Formula  Symmetry  System  Method  Volume [Å³ per atom]  expt.
YSc2AlN4  Cm, no. 8  -  SOGGA11  11  -
Mo3S4Se2  Cm, no. 8  +1.5% biaxial strain in the (001) plane  PET-OMat-S+D3(BJ) (machine-learned potential)  18  -
Ta8Co  I4/mmm, no. 139  -  PBEsol  17  -
Li2MgNi3H9  P-3m1, no. 164  -  vdW-DF-C09  7  -
La2Ru3Pd4  Fmmm, no. 69  -  PBEsol  18  -
C4H6N4O3S2  P-1  at 1 GPa  HSE06+D3  10  C4H6N4O3S2 (P-1) at ambient pressure: volume 10.81 Å³/atom (100 K, diffraction)
C4I2F6Te  C2/c  -  r2SCAN+D3(BJ)  21  -
Mg3SSe2  P3m1  -  PBEsol  25  -
6R-TaS2  -  -  rev-vdW-DF2  19  TaS2 (Fmm2): volume 35.06 Å³/atom (diffraction)
Nb2CoIrSi2  P-4m2  -  PBEsol  16  -
L12 YPd3  Pm-3m  -  PBEsol  17  volume 16.83 Å³/atom (diffraction)
NbF4  I4/mmm, no. 139  +1% biaxial strain in the (001) plane  r2SCAN+D3(BJ)  13  -
In7N3Sb2As2  P1, no. 1  -  r2SCAN  23  -
Mo5Ru3Ni2  Cm  at 10 GPa  HSE12s  13  -
ScTe  P63/mmc  -  LDA  24  volume 24.71 Å³/atom (293 K, diffraction)
NaSrSb  P6_3/mmc, no. 194  +1% uniaxial strain along [1-100]  AM05  31  -